DFT results

Ca$_{2}$Ta(PO$_{4}$)$_{3}$ (Fddd, #70)
functional: DFT-r2SCAN
mean atomic volume: 11.2 Å^3/atom

Ti$_{4}$AlGeSi$_{6}$ (P-1, #2)
functional: DFT-r2SCAN
mean atomic volume: 14.5 Å^3/atom

monoclinic BaSnSi5N8 (Cm, no. 8)
functional: DFT-HSE06
mean atomic volume: 13.0 Å^3/atom

Ni$_{26}$Pt$_{6}$Ge$_{30}$BSb (Pm, #6)
functional: DFT-r2SCAN
mean atomic volume: 13.9 Å^3/atom

BaIrSi (Cmce, #64)
functional: DFT-r2SCAN
mean atomic volume: 26.4 Å^3/atom

AuSnO$_{4}$ (Cmmm, #65)
functional: DFT-r2SCAN
mean atomic volume: 12.0 Å^3/atom

NbO (Pm-3m, #221)
functional: DFT-r2SCAN
mean atomic volume: 12.5 Å^3/atom
measured: volume 12.44 Å³/atom (diffraction)

TaMo$_{2}$Sb (P4/nmm, #129)
functional: DFT-r2SCAN
mean atomic volume: 19.2 Å^3/atom

Mn$_{6}$Fe$_{16}$Ge$_{7}$ (Fm-3m, #225)
functional: DFT-r2SCAN
mean atomic volume: 13.6 Å^3/atom

Al7Sb2Te8 (C2)
functional: r2SCAN+rVV10
mean atomic volume: 32.5 Å^3/atom

RbAl$_{5}$CSe$_{6}$ (F-43m, #216)
functional: r2SCAN+rVV10
mean atomic volume: 21.9 Å^3/atom

NaGeSiN$_{3}$ (P2$_{1}$, #4)
functional: r2SCAN+rVV10
mean atomic volume: 11.3 Å^3/atom

SrLa$_{11}$Mo$_{11}$TcN$_{36}$ (P1, #1)
functional: HSEsol
mean atomic volume: 15.8 Å^3/atom

BeTa$_{2}$Sb$_{2}$O$_{9}$ (C2/c, #15)
functional: DFT-r2SCAN
mean atomic volume: 12.7 Å^3/atom

YGe3 (Cmcm)
functional: DFT-r2SCAN
mean atomic volume: 20.7 Å^3/atom

RbGa$_{4}$O(OH)$_{3}$F$_{8}$ (P1, #1)
functional: DFT-r2SCAN
mean atomic volume: 13.1 Å^3/atom

Ca$_{2}$LaNi$_{5}$ (P-3m1, #164)
functional: r2SCAN+rVV10
mean atomic volume: 20.8 Å^3/atom

Li$_{4}$MgO$_{3}$ (Ibca, #73)
functional: DFT-HSE06
mean atomic volume: 9.1 Å^3/atom

Nd$_{2}$Ti$_{3}$O$_{9}$ (P-3c1, #165)
functional: DFT-r2SCAN
mean atomic volume: 12.2 Å^3/atom

Ca$_{12}$HgPb$_{3}$Sn$_{4}$As$_{6}$Se$_{10}$ (P-3m1, #164)
functional: r2SCAN+rVV10
mean atomic volume: 26.5 Å^3/atom

Th$_{2}$SnO$_{5}$ (P4/nmm, #129)
functional: DFT-r2SCAN
mean atomic volume: 15.6 Å^3/atom

CuZr$_{3}$S$_{6}$ (P31m, #157)
functional: DFT-r2SCAN
mean atomic volume: 21.1 Å^3/atom

K$_{2}$SnO$_{3}$ (Pnma, #62)
functional: r2SCAN+rVV10
mean atomic volume: 17.1 Å^3/atom
measured: volume 17.66 Å³/atom (diffraction)

KCrP (P4/nmm, #129)
functional: r2SCAN+rVV10
mean atomic volume: 28.3 Å^3/atom